With vdW-DF2, we obtain for Sn2GeBr6 [P-31m] a mean electron effective mass of 0.42 electron masses. With HISS, we obtain for the point defect Pb_Ga in ordered CaGa0.5Al0.5 [Cmcm] (1 in 8) a density of states within about 0.4 eV of the Fermi level of 0.443 states/eV per atom. Calculations on the Cu2HgSiSSe3 (010) surface [Cm] (8.0 Å film) with PBEsol+U (remark: doubtful: it includes the strain energy of another functional's geometry) yield a surface energy of 0.47 J/m². Calculations on the MgLaNi2Ga2 (11-20) surface [P-3m1] (8.4 Å film) with DFT-HSE06 (remark: doubtful: it includes the strain energy of another functional's geometry) yield a surface energy of 1.29 J/m². Calculations on the point defect V_Cl^0 in a sheet of Ag2HfCl6 (36-atom cell, from the pure elements) with DFT-PBEsol yield a formation energy of 3.10 eV. Calculations on La3Rh2 [R-3] with WC yield a density of states within about 0.4 eV of the Fermi level of 0.837 states/eV per atom. Calculations on SrNiH6 [R-3m] with r²SCAN+rVV10 yield a calculated band gap of 2.43 eV. Calculations on the Y2CuTe (110) surface [Cmcm] (7.9 Å film) with DFT-HSE06 yield a calculated band gap of 0.00 eV. With DFT-PBEsol, we obtain for the (100) surface of CeCuOTe [P4/nmm] (6.0 Å film) (remark: doubtful) a density of states within about 0.2 eV of the Fermi level of 1.851 states/eV per atom. Calculations on the point defect O_i^0 in BaPbOsO6 [P312] (27-atom cell) with DFT-PBEsol yield a largest shift of a host atom of 0.773 Å. With DFT-HSE06, we obtain for the Pb2SnS3 (001) surface [Immm] (12.4 Å film) an ionization potential of 4.22 eV. Calculations on a nanosheet of Bi2OS2 [C2/m] (1 layer) with HISS+SOC yield a calculated smallest direct gap of 2.553 eV and a hole mass (harmonic mean over directions) of 1.930 m_e. In experiments on Bi2OS2 (P4/nmm), the optical gap is 0.99 eV (from a Tauc plot that assumes a direct transition, at an unstated temperature, by diffuse reflectance, on a powder).